Computed values

PET-MAD-S 1.6 (machine-learned potential) run on AgHg2InTe4 [I-42m] finished: elastic stiffness constant C44 = 14.14 GPa, highest phonon frequency at q = 0 for the cell used in the calculation = 156.8 cm-1, Poisson's ratio ν_H in the Hill approximation = 0.395, longitudinal wave speed c_L in a polycrystal = 2.777 km/s, polycrystalline transverse sound velocity = 1.157 km/s, Debye characteristic temperature from elastic data = 119.3 K
PBEsol0 run on tetragonal SbAsO4 [I41/a, No. 88] finished: V/N = 11.8 Å^3/atom [experimental value: SbAsO4 (P21/m): volume = 14.65 Å³/atom (diffraction)]
HISS run on Re2GaC [R3m] finished: softest optical mode frequency at q = 0 (negative if unstable) = -277.9 cm-1
SevenNet-0 (machine-learned potential) run on tetragonal calcium gallium indium sulfide (CaGaInS4) [P4/nbm, No. 125] finished: elastic stiffness constant C44 = 10.21 GPa, Poisson's ratio ν_H in the Hill approximation = 0.385, longitudinal wave speed c_L in a polycrystal = 3.643 km/s, polycrystalline transverse sound velocity = 1.576 km/s, Debye characteristic temperature from elastic data = 184.3 K
TM run on Na2AgAuSe2 [P-6m2] finished: formation enthalpy = -0.49 eV/atom
M06-2X run on trigonal CsGeP [P3m1, No. 156] finished: computed direct band gap = 2.756 eV
PBEsol run on FeSi-type PtAl, +2.4% uniaxial strain along [111] (remark: without LO-TO splitting) finished: maximum zone-center phonon frequency (no LO-TO splitting) = 343 cm-1
HSE06 run on orthorhombic Mn-In-Al compound MnInAl [Pmmm, No. 47] finished: formation enthalpy = 0.08 eV/atom
r2SCAN run on La2BiO2 [I4/mmm], +0.8% biaxial strain in the (001) plane (remark: without LO-TO splitting) finished: maximum zone-center phonon frequency (no LO-TO splitting) = 421 cm-1
SCAN run on trigonal strontium calcium selenide (Sr2CaSe3) [P-3m1, No. 164] finished: computed direct band gap = 3.273 eV
r2SCAN run on tetragonal YLuTaAsO8 [I-4m2, No. 119] finished: static k value = 10.9
LDA run on orthorhombic Sc2SSe2 [Immm, No. 71], +1.5% biaxial strain in the (001) plane finished: computed energy gap = 0.43 eV
PBEsol run on MgCdTe2 [P-4m2] finished: softest optical mode frequency at q = 0 (negative if unstable) = 33.29 cm-1, average electronic part of the relative permittivity = 6.962, directionally averaged long-wavelength refractive index = 2.639
WC run on 4H-silver, +1.2% uniaxial strain along [11-20] finished: density of states within about 0.2 eV of the Fermi energy = 0.280 states/eV per atom, average Fermi velocity = 13.40 10⁵ m/s
vdW-DF3-opt1 run on cubic Ti-Mo-Ru compound Ti2MoRu [Fm-3m, No. 225] finished: V/N = 14.7 Å^3/atom
r2SCAN+D3(BJ)-ATM run on monoclinic NaGeH3 (germylsodium) [P21/m, No. 11] finished: highest phonon frequency at q = 0 for the cell used in the calculation = 1830 cm-1